First-principles data

At the HSE12s level, a (001) film of Cr2TeO6 (about 9 Å thick, with S for the outermost O) shows a calculated E_gap of 0.00 eV.
At the AK13 level, S6 Si1 Sn3 [R3] shows a calculated E_gap of 1.29 eV.
According to HISS, the (010) surface of Pd1 Rh5 Y6 [Cmmm] (7.2 Å film) has a calculated E_gap of 0.00 eV.
At the GGA-PBEsol level, CaPdBi [Pnma] shows a calculated E_gap of 0.00 eV.
At the r2SCAN+D3(BJ)-ATM level, the (110) surface of O1 Zr2 [Pnnm] (11.4 Å film) shows a calculated E_gap of 0.00 eV.
At the HSE level, the (10-10) surface of Nb2V3Fe [P63/mmc] (4.3 Å film) shows a calculated E_gap of 0.00 eV.
According to LDA, Cu3 S1 Sb1 Te3 [Cm] has a calculated E_gap of 0.00 eV.
At the GGA-PBEsol level, Ca2 Li3 Pt3 Sr4 [P1] shows a calculated E_gap of 0.00 eV.
According to GGA-PBEsol, the (010) surface of La1 N2 O1 Ta1 [P2_1/m] (3.9 Å film) has a calculated E_gap of 2.58 eV. Experiment gives bulk La1 N2 O1 Ta1 (perovskite) an optical gap of 2.0 eV (powder, from absorption onset wavelength, diffuse reflectance).
According to HSE, the (001) surface of InNbO4 [P2/c] (10.3 Å film) has a calculated E_gap of 4.24 eV.
According to r²SCAN, the (110) surface of Ta3WMo2 [P4/mmm] (4.5 Å film) has a calculated E_gap of 0.00 eV.
According to GGA-PBEsol, Al1 Ti2 V3 [Amm2] has a calculated E_gap of 0.00 eV.
According to B1WC, rock-salt strontium oxide [Fm-3m] has a calculated E_gap of 4.58 eV. In experiments on it, the band gap is 5.7 eV.
According to HSEsol, Cd1 Hg1 Se2 [Cm] has a calculated E_gap of 0.54 eV.
According to mBEEF, Cu1 In2 Te4 [P-42m] has a calculated E_gap of 0.00 eV.
At the SCAN+rVV10 level, the (100) surface of NiSbAs [Pmn21] (9.3 Å film) shows a calculated E_gap of 0.00 eV.